Calculated properties

At the PBE+D3(BJ) level, a 2D slab of WSSe (C2/m) (1 layer thick) shows an ionization energy of 5.31 eV.
At the HSE03 level, the (11-20) surface of Al5P3As2 (R3m) (4.0 Å film) shows an ionization energy of 6.25 eV.
According to HSE06@PBE, the (11-20) surface of LaAgO2 (R-3m) (5.7 Å film) has an ionization energy of 4.89 eV.
At the HSE06 hybrid DFT level, a (10-10) surface slab of MgTe (approximately 7 Å thick, with S on the outermost Te sites) shows an ionization energy of 5.90 eV.
At the MS2 level, the (100) surface of HfSi4C5 (I-4) (10.6 Å film) shows an ionization energy of 5.07 eV.
At the DFT-LDA level, the (001) surface of Te11Se (C2) (5.9 Å film) shows an ionization energy of 5.53 eV.
According to r²SCAN+rVV10, a 2D slab of 1T-SnSe₂ (1 layer thick) has an ionization energy of 6.30 eV.
At the r²SCAN+rVV10 level, a sheet of ScGe2SbS5 (P3m1) (1 layer) (remark: doubtful) shows an ionization energy of 6.52 eV.
At the DFT (PBE) level, the (100) surface of Sr2MgB2S6 (C2/m) (9.7 Å film) shows an ionization energy of 4.02 eV.
According to HSE06@PBE, a 2D slab of WMo₃S₈ (Pm) (1 layer thick) has an ionization energy of 6.05 eV.
At the r2SCAN meta-GGA level, the AlBNSb (11-20) surface (P3m1) (3.4 Å thick film) shows an ionization energy of 5.04 eV.
According to r²SCAN+D3(BJ), a sheet of Sn2S3Se (Cm) (1 layer) (remark: doubtful) has an ionization energy of 6.74 eV.
At the DFT (PBEsol) level, the (010) surface of ZrO2 (Pca21) (15.2 Å film) shows an ionization energy of 7.08 eV.
At the DFT (PBE) level, the In₃AlN₄ (11-20) surface (P3m1) (6.9 Å thick film) shows an ionization energy of 5.44 eV.
At the r2SCAN meta-GGA level, the Ga₂AlAs₂Sb (100) surface (I-4m2) (8.4 Å thick film) shows an ionization energy of 5.02 eV.
According to DFT-LDA, the HfSiC₂ (11-20) surface (R3m) (6.6 Å thick film) has an ionization energy of 3.86 eV.
At the WC level, the Ba₂SnO₄ (001) surface (I4/mmm) (6.7 Å thick film) shows an ionization energy of 3.29 eV.
At the DFT (PBEsol) level, the B4 ZnO (10-10) surface (5.7 Å thick film) shows an ionization energy of 5.90 eV. Measurements on the (10-10) surface of ZnO (P63mc) find an ionisation energy of 7.82 eV ((10-10) face).
At the DFT (PBE) level, the (110) face of sinoite (Si₂N₂O) (4.7 Å thick film) shows an ionization energy of 6.93 eV.
According to HSE06@PBE, a 2D slab of 2H-SnS₂ (1 layer thick) has an ionization energy of 7.31 eV. Experiment gives SnS2 (P-3m1) an ionisation energy of 6.44 eV (single crystal, 300 K, slight surface contamination, possible band bending, XPS).
At the HSE06@PBE level, the S_Te⁰ defect in a sheet of Y₂Te₂S (simulation box of 35 atoms) shows an ionization energy of 6.20 eV.
At the DFT (PBE) level, a 2D slab of MoS₂ shows an ionization energy of 5.95 eV.
At the DFT-LDA level, a 2D slab of WS₂ shows an ionization energy of 5.93 eV.
According to DFT (PBE), the BiSbSTe₂ (010) surface (C2/m) (6.3 Å thick film) has an ionization energy of 4.64 eV.
According to HSE06 hybrid DFT, a 2D slab of Sn₃S₂Se₃Te (remark: doubtful) has an ionization energy of 5.84 eV.
At the HSE03 level, a 2D slab of InS (C2/m) (N = 5 layers) shows an ionization energy of 5.96 eV.
At the PBE+D3(BJ) level, a sheet of In2Ga2SSe3 (Cm) (1 layer) (remark: doubtful) shows an ionization energy of 6.19 eV.
At the rev-vdW-DF2 level, a 2D slab of BN (Fmm2) (N = 3 layers) shows an ionization energy of 5.88 eV.
According to DFT (PBE), the InAl₃P₄ (11-20) surface (P3m1) (5.9 Å thick film) has an ionization energy of 5.68 eV.
According to DFT (PBE), the (010) face of alumotantite (AlTaO₄) (16.9 Å thick film) has an ionization energy of 6.99 eV.
At the HSE06 hybrid DFT level, a 2D slab of AuAsP₂Se₇ (C2) (N = 2 layers) (remark: doubtful) shows an ionization energy of 4.65 eV.
At the DFT (PBE) level, a 2D slab of GeSb₂Se₂Te₂ (Cm) (1 layer thick) (remark: doubtful) shows an ionization energy of 5.58 eV.